First-principles data

Formula; Symmetry; System; Method; T_N (linear response) [K]; expt.
Fe2O(PO4); I41md; transition: Néel; r²SCAN+U linear response, Monte Carlo; 358; Fe2O(PO4) (Pnma): Néel temperature 250 K
TlMg2OsO6; C2; transition: Néel; r²SCAN linear response, Monte Carlo; 146; -
BaFe2S4; I422; transition: Néel; r²SCAN linear response, Monte Carlo; 490; -
V4O9(OH); Aem2; transition: Néel; r²SCAN+U linear response, Monte Carlo; 9.0; -